Simulation summary

r²SCAN gives monoclinic Ca₂AuZn₃ (Cm, no. 8) a density ρ of 6.28 g/cc, an E_hull (compound itself excluded from the hull) of 9 meV/atom, an atomisation energy per atom of 2.48 eV atom⁻¹ and a N(E_F) of 0.55 per eV per atom.
r²SCAN gives orthorhombic TiRhAs (Pnma, no. 62) a bulk modulus K of 194 GPa.
r2SCAN+rVV10 gives the monoclinic ordered SnTe₀.₂₅Se₀.₇₅(001) surface (Pm, no. 6) an E_surf of 0.26 J m-2.
r²SCAN predicts that CdIn2SiAs4 (I-42m) has a bulk modulus K of 62 GPa.
HSE06 predicts that rhombohedral LiGeCl₃ (R3c, no. 161) has a calculated band gap of 4.84 eV.
r²SCAN predicts that the rhombohedral FeGa(101̄1) surface (R3̄m, no. 166) has an E_surf of 1.47 J m-2.
r²SCAN gives orthorhombic Li₃Ba₃Cu₄N₄ (Immm, no. 71) a volume of 18.9 Å³ per atom.
r²SCAN gives hexagonal iron germanide (P6/mmm, no. 191) (remark: the magnetic order is undecided) a net magnetic moment μ of 0.00 μB per atom. In the lab, FeGe (B20, P213) shows a saturation moment per atom of 0.5 μB (bulk, field-saturated helimagnet).
r2SCAN, of the electrons alone, at long wavelengths predicts that monoclinic Al₂Si₂O₇ (C2/c, no. 15) has an index of refraction (n) of 1.648 and a linear birefringence of 0.013. In the lab, Al2Si2O7 (high-pressure phase) shows a refractive index of 1.757 (at 589 nm, mean index, synthesised above about 100 kbar, possible OH content).
AFQMC on cohesion (with the RPA's size correction) gives rhombohedral Ba₃Sb₂O₈ (R3̄m, no. 166) an auxiliary-field QMC cohesive energy E_coh of 4.908 eV atom⁻¹ and a ratio of the correlation contribution to the total cohesive energy of 44 %.
r2SCAN+U+rVV10 gives orthorhombic LiSnVO₄ (Imma, no. 74) a net magnetic moment μ of 0.00 μB per atom.
r²SCAN predicts that monoclinic Ba₂Cu₂O₃ (C2/m, no. 12) has a density ρ of 5.05 g/cc, an E_hull (compound itself excluded from the hull) of 41 meV/atom and an atomisation energy per atom of 4.75 eV atom⁻¹.
r²SCAN predicts that CaCo5As3 (Cmcm) has a net magnetic moment μ of 0.00 μB per atom.
r²SCAN predicts that monoclinic Ti₄TaC₄ (C2/m, no. 12) has a density ρ of 6.74 g/cc, an E_hull (compound itself excluded from the hull) of 0 meV/atom, an atomisation energy per atom of 7.30 eV atom⁻¹ and a N(E_F) of 0.31 per eV per atom.
r²SCAN predicts that tetragonal MnTl₃ (P4₂/mnm, no. 136) has a volume of 26.7 Å³ per atom.
HSE06 gives trigonal CaZn₂P₂ (P3̄m1, no. 164) a calculated band gap of 1.52 eV.
r²SCAN predicts that cubic ScZr₃N₄ (Pm3̄m, no. 221) has a bulk modulus K of 254 GPa.
r²SCAN gives YSb3 (P63/mmc) (no spin) a formation energy from the elements of -0.42 eV atom⁻¹.
an optimally tuned hybrid with spin-orbit coupling gives trigonal SrZrTeO₆ (P312, no. 149) a calculated band gap of 5.63 eV.
HSE06 gives orthorhombic Rb₂As₃ (Fmmm, no. 69) a calculated band gap of 0.94 eV.
r²SCAN gives trigonal BaGdZn₂Ge₂ (P3̄m1, no. 164) a volume of 23.9 Å³ per atom.
diffusion Monte Carlo on cohesion (with LDA's fixed nodes) predicts that orthorhombic SrCa(CO₃)₂ (Pmc2₁, no. 26) has a diffusion Monte Carlo cohesive energy of 5.97 eV atom⁻¹.
r²SCAN gives FeBe3 (I4/mmm) (no spin) a calculated band gap of 0.17 eV.
r²SCAN predicts that Ni3Sn-type Sc₃In has a site magnetic moment (max.) of 0.46 μB, a J_s of 0.24 T, an unsigned degree of spin polarisation at E_F of 80 % and a FM stabilisation energy against the most favourable competing order of 12 meV per magnetic atom. Experimentally, it has an ordered moment of 0.066 μB (for Sc, magnetisation) and a saturation moment per atom of 0.045 μB (hexagonal).
AMSET (on r2SCAN's bands) predicts that bismuthinite (bismuth sulfide) (Pnma, no. 62) (light: 520, lifetime: 1, gap: HSE06, bands: semilocal) has an electron mobility (μ_e) of the cell's absorber of 22.6 cm²/Vs and a hole mobility (μ_h) of the cell's absorber of 8.4 cm²/Vs.
r²SCAN gives Sr2Fe(CN)2 (Ibam) a formation energy from the elements of -0.61 eV atom⁻¹.
r²SCAN gives tetragonal RbIn₄ (I4/mmm, no. 139) a calculated band gap of 0.00 eV.
r²SCAN gives Cd5TeS4 (I-4m2) a net magnetic moment μ of 0.00 μB per atom.
r²SCAN gives orthorhombic Zr₄ZnGa₃ (Pmm2, no. 25) a net magnetic moment μ of 0.00 μB per atom.
anisotropic Eliashberg theory in r2SCAN gives rhombohedral ordered Hf₀.₅Ti₀.₅N (R3̄m, no. 166) an anisotropic Migdal–Eliashberg critical temperature T_c calculated with r²SCAN of 11.4 K.
r2SCAN+DMFT at 600 K with a fixed double counting gives trigonal Ti₆O (P3̄1c, no. 163) a magnetic-ion contribution to the states at the poorer edge of the DMFT gap (0 if there is no gap or a wide band sets it) of 0.00 %.
r²SCAN gives TiV2 (P-3m1) a G of 46 GPa and a Young's modulus (Y) of 123 GPa.